Q: What does DFT-r2SCAN give for Mo<sub>3</sub>Re<sub>2</sub>C<sub>4</sub> (space group #160)?
A: The enthalpy of formation is -0.08 eV atom⁻¹.

Task: estimate the r2SCAN+rVV10 result for InPCl<sub>8</sub> (space group #82).
Answer: bulk modulus K 9 GPa

Q: What does DFT-r2SCAN give for Y<sub>4</sub>Bi<sub>3</sub>O<sub>6</sub>F<sub>9</sub> (space group #7) (NM calculation)?
A: The calculated direct band gap is 3.97 eV.

Task: estimate the DFT-HSE06 result for MgSi<sub>10</sub>C<sub>10</sub> (space group #160).
Answer: enthalpy of formation -0.24 eV atom⁻¹

Q: What does DFT-r2SCAN give for Mo<sub>3</sub>Tc<sub>2</sub>Si<sub>3</sub> (space group #72)?
A: The bulk modulus K is 264 GPa.

Task: estimate the r2SCAN+rVV10 result for LiSrGa<sub>2</sub>AlN<sub>4</sub> (space group #84).
Answer: magnetic moment 0.00 μ_B/atom

Q: What does DFT-r2SCAN give for Sc2CBr (space group R-3m)?
A: The mean atomic volume is 17.1 Å3/atom.

Q: What does HSE06 with spin-orbit coupling where it matters, averaged at 300 K, over all directions give for CdGe<sub>2</sub>I<sub>6</sub> (space group #148) (carriers: holes)?
A: The direction-averaged hole mass from HSE06 is 1.70 m₀.

Q: What does DFT-r2SCAN give for MgSb<sub>2</sub>Se<sub>2</sub>S<sub>2</sub> (space group #12)?
A: The enthalpy of formation is -0.69 eV atom⁻¹.

Task: estimate the DFT-HSE06 result for HfTiNb4O8N4 (space group C2/m).
Answer: enthalpy of formation -2.29 eV atom⁻¹

Task: estimate the HSE06 with spin-orbit coupling result for GaH<sub>2</sub>P<sub>3</sub>O<sub>10</sub>·2H<sub>2</sub>O (space group #13).
Answer: CBM spin splitting (HSE06) 0.000 meV, bandgap calculated using HSE06 with SOC 7.50 eV, valence-band-edge spin splitting calculated with HSE06 0.000 meV, HSE06 k-linear spin-splitting coefficient at the VBM 0.00 eV Å, coefficient of the k-linear term in the conduction-band-edge spin splitting calculated with HSE06 0.00 eV Å and HSE06 lowest direct band gap minus fundamental band gap, both including spin–orbit coupling 0.00 eV

Task: estimate the DFT-r2SCAN result for LiRu<sub>7</sub>N (space group #36).
Answer: D<sub>calc</sub> 10.71 g/cm3, formation energy ΔE<sub>cp</sub> relative to the most competing phases 42 meV per atom, atomization energy per atom 5.67 eV atom⁻¹ and electronic DOS g(E<sub>F</sub>) 0.62 per eV per atom

In experiments on Pd2B (Pnnm), the volume is 12.47 Å³/atom (diffraction).
Q: What does DFT-r2SCAN give for Pd2B (space group P42/mnm)?
A: The mean atomic volume is 13.0 Å3/atom.

Q: What does DFT-r2SCAN give for ScBeSi (space group #187)?
A: The calculated band gap is 0.00 eV.

Task: estimate the PBEsol, with HSE06's band energies result for α-gallium oxide (space group #167) (carriers: electrons).
Answer: electron mobility along the highest-mobility axis (full matrix elements) 430 cm2/V·s, ab-plane electron mobility μ<sub>e</sub> for tetragonal, trigonal or hexagonal symmetry 430 cm2/V·s, μ<sub>e</sub> ∥ c in a uniaxial crystal 380 cm2/V·s, weighted electron mobility μ(m*<sub>DOS</sub>/m<sub>e</sub>)^(3/2) 55 cm2/V·s, electron momentum scattering time 63 fs and n-type Seebeck coefficient magnitude predicted by that model for 10¹⁸ carriers/cm³ 270 μV K⁻¹

Task: estimate the r2SCAN+rVV10 result for ClF (space group I4mm).
Answer: enthalpy of formation -0.39 eV atom⁻¹

Q: What does r2SCAN+U give for CsTlCu<sub>2</sub>O<sub>2</sub> (space group #59)?
A: The enthalpy of formation is -0.90 eV atom⁻¹.

Task: estimate the DFT-r2SCAN result for B<sub>2</sub>PN (space group #122).
Answer: mean atomic volume 8.6 Å3/atom

Task: estimate the DFT-r2SCAN result for Nb<sub>3</sub>BN (space group #148).
Answer: D<sub>calc</sub> 7.63 g/cm3, formation energy ΔE<sub>cp</sub> relative to the most competing phases 187 meV per atom, atomization energy per atom 6.84 eV atom⁻¹ and electronic DOS g(E<sub>F</sub>) 0.49 per eV per atom

Task: estimate the DFT-PBEsol result for Ca<sub>3</sub>MgPd<sub>2</sub>Ag (space group #63).
Answer: lowest principal resistivity ρ<sub>min</sub> at room temperature (phonon scattering only) 10.42 μΩ cm, ratio of the largest to the smallest principal resistivity 1.88, resistivity due to phonon scattering at 77 K, calculated with Ziman's formula 2.71 μΩ cm, temperature coefficient of resistivity (TCR) due to electron-phonon scattering at room temperature 0.352 % per K, Drude transport lifetime τ<sub>tr</sub> at room temperature 23.5 fs and unscreened plasma energy ħω_p calculated with the PBEsol functional 3.79 eV

Q: What does DFT-HSE06 give for Cs<sub>2</sub>PbSi (space group #73)?
A: The magnetic moment is 0.00 μ_B/atom.

Q: What does DFT-r2SCAN give for Cr<sub>3</sub>Mo<sub>8</sub>N<sub>12</sub> (space group #162)?
A: The site magnetic moment (max.) is 1.88 Bohr magnetons, the J<sub>s</sub> is 0.00 T, the magnitude of the spin polarization at the Fermi level is 0.00 % and the min(E<sub>non</sub>-FM) − E<sub>FM</sub> is -5 meV per magnetic atom.

Q: What does DFT-r2SCAN give for Li<sub>3</sub>Mn<sub>3</sub>Sn<sub>2</sub>(111) surface (space group #65)?
A: The surface energy is 0.85 J/m2.

Task: estimate the DFT-r2SCAN result for AuScS<sub>2</sub> (space group #166).
Answer: enthalpy of formation -1.39 eV atom⁻¹